Computed values

At the r2SCAN+rVV10 level, CsFeCu₃As₂ in No. 62 shows a theoretical band gap of 0.0 eV.

According to r²SCAN, Li₃Cr₂O₅ in No. 5 has a theoretical band gap of 0.1 eV.

According to r2SCAN+U+rVV10, ZnMoCl₄ in No. 12 has a theoretical band gap of 3.4 eV.

According to r²SCAN, half-Heusler LiAlSi has a theoretical band gap of 0.3 eV.

At the HSE06 level, Ag₂CuVTe₄ in No. 111 shows a theoretical band gap of 1.2 eV.

According to HSE06, K₃SbSe₄ in No. 161 has a theoretical band gap of 2.4 eV.

According to HSE06, CuTe in No. 187 has a theoretical band gap of 0.0 eV.

In experiments on Sb2O3 (senarmontite, Fd-3m), the band gap is 4.2 eV. According to HSE06, Sb₂O₃ in No. 36 has a theoretical band gap of 3.9 eV.

According to r2SCAN+rVV10, Ba₃GaSb₃ in No. 62 has a theoretical band gap of 0.6 eV.

According to DD-RSH-CAM, K4MgH6 in R-3c has a theoretical band gap of 5.5 eV.

According to HSEsol, KNa₂Bi in No. 225 has a theoretical band gap of 0.5 eV.

At the r2SCAN+rVV10 level, Na₂Nb₃Tc₃Te₆ in No. 174 shows a theoretical band gap of 0.5 eV.

According to HSE06, LuAlF₆ in No. 225 has a theoretical band gap of 9.5 eV.

At the HSE06 level, CsCdSb in P4/nmm shows a theoretical band gap of 0.0 eV.

At the r²SCAN level, ScMgNi in No. 63 shows a theoretical band gap of 0.0 eV.

At the HSE06 level, Rb₃Er(PO₄)₂ in No. 164 (remark: 4f levels left out) shows a theoretical band gap of 6.7 eV.

At the r2SCAN+D4 level, AgHgSBr in No. 51 shows a theoretical band gap of 1.7 eV.

At the HSE06 level, Li₂Cu₂O₃ in No. 71 shows a theoretical band gap of 3.4 eV.

In the lab, La3Al (P63/mmc) shows a band gap of 0 eV (a metal, no gap). At the r²SCAN level, La₃Al in No. 166 shows a theoretical band gap of 0.0 eV.

According to r2SCAN+U+rVV10, Co2B2O5 in P-1 has a theoretical band gap of 3.4 eV.

According to HSE06, Rb2MgZnF6 in Fm-3m has a theoretical band gap of 8.2 eV.

At the r²SCAN level, Ba3Nb2O8 in R-3 shows a theoretical band gap of 5.3 eV.

At the HSE06 level, BaLa₂S₄ in No. 9 shows a theoretical band gap of 3.0 eV.

At the r²SCAN level, MoIr3 in P63/mmc shows a theoretical band gap of 0.0 eV.